First-principles data

We ran r2SCAN on monoclinic Bi2In5 (C2/m) and found that its theoretical density is 7.95 g/cm^3, its energy relative to competing phases is 93 meV per atom, its energy of cohesion is 2.32 eV atom⁻¹ and its total DOS at the Fermi energy is 0.44 per eV per atom.
When monoclinic Ag2S3Si (P2_1/c) is calculated with a calculation of effective masses (r²SCAN on HSE06's structure, without spin-orbit coupling), the electron density-of-states effective mass is 0.27 m0, the density of states effective mass of holes mdh is 3.83 m0, the mean hole effective mass mh* is 2.11 m0, the minimum interband spacing to the next-higher band over near-edge electron states is 1.10 eV, the smallest principal value of the conduction-band effective mass tensor is 0.26 m0 and the effective electron mass mn* in the direction of largest mass is 0.31 m0.
When the (112) surface of HfTaRe (Imma) is calculated with r2SCAN, the surface formation energy is 3.09 J m⁻².
When hexagonal MoN2Ti (P6_3/mmc) is calculated with r2SCAN, the weighted surface energy γ̄ (Wulff shape) is 1.18 J m⁻², the flatness of the Wulff construction is 1, the elongation of the Wulff shape is 1.18, the sphericity of the equilibrium crystal shape is 0.947 and the 5 nm particle formation energy is -0.951 eV atom⁻¹.
We ran r²SCAN+rVV10 on cubic BiOSc3 (Pm-3m) and found that its calculated band gap is 0.00 eV.
We ran r²SCANh on T2-Al2C2Mg and found that its heat of formation is -0.20 eV atom⁻¹.
When the (001) orthorhombic Gd2O4Sr surface (Pnma) is calculated with r2SCAN (remark: with the H2O split), the cation-site H2O adsorption energy is -1.62 eV and the relative energy of adsorption ΔEad(CO) − ΔEad(H2O) at a surface metal or metalloid ion is 1.22 eV.
We ran rev-vdW-DF2 on monoclinic HfTe3 (P2_1/m) and found that its magnetic moment is 0.00 μB/atom.
When Gd4CCl5 (C2/m) is calculated with r2SCAN (remark: the magnetic order is undecided), the maximum local magnetic moment is 7.02 μB, the magnetization is 0.72 T, the absolute value of the spin polarization at EF is 49 % and the energy gain of the FM state over the most stable alternative spin configuration is -2 meV per magnetic atom.
We ran r2SCAN on monoclinic Cs2Se4Si (C2/m) and found that its mean atomic volume is 36.5 Å^3/atom. Measurements on Cs2Se4Si (C2/m) find a volume of 35.12 Å³/atom (298 K, diffraction).
When orthorhombic MnNiSi is calculated with r²SCAN+rVV10, the heat of formation is -0.54 eV atom⁻¹.
We ran r2SCAN on the (001) monoclinic AgCaZn surface (C2/m) and found that its WF is 2.89 eV.
We ran r²SCAN+rVV10 on tetragonal Hg4SSe2Te (I-42m) and found that its theoretical density is 7.90 g/cm^3, its energy relative to competing phases is 30 meV per atom, its energy of cohesion is 1.94 eV atom⁻¹ and its total DOS at the Fermi energy is 0.01 per eV per atom.
When triclinic O31SSi8Zn16 (P1) is calculated with r²SCANh, the calculated band gap is 3.45 eV.
When rhombohedral GeLa2Ni3 (R-3m) is calculated with r2SCAN, the mean atomic volume is 17.4 Å^3/atom.
When the (010) orthorhombic Ge2Ni3Ru surface (Pmc2_1) (treated as non-magnetic) is calculated with r2SCAN, the WF is 4.86 eV.
When monoclinic C2CoPr (Cc) is calculated with r2SCAN, the heat of formation is -0.28 eV atom⁻¹.
We ran r2SCAN on rhombohedral GeInTe3 (R-3) and found that its modulus of elasticity in shear is 11 GPa and its Young's modulus E is 28 GPa.
We ran r2SCAN on a neutral O vacancy defect in rhombohedral Ba2O6SrU (R-3) (O-rich growth conditions) and found that its defect formation enthalpy ΔHf is 4.97 eV.
We ran r²SCAN+U on Mg4Mo2O9 (C2/c) and found that its heat of formation is -2.55 eV atom⁻¹.
We ran the study of doping limits (r²SCAN, against HSE06's band edges) on KSnO2 (P-1) and found that its CBM energy minus n-type Fermi-level pinning energy is 0.76 eV and its p-type doping limit relative to the valence band maximum is 0.90 eV.
When the (100) surface of Ca3TlN (Pm-3m) is calculated with PBEsol, the surface formation energy is 0.67 J m⁻².
We ran HSEsol on tetragonal As7In8NS32 (I-4) and found that its mean atomic volume is 24.7 Å^3/atom.
When the (11-20) hexagonal CoSn surface (P6_3/mmc) is calculated with r2SCAN, the WF is 4.69 eV.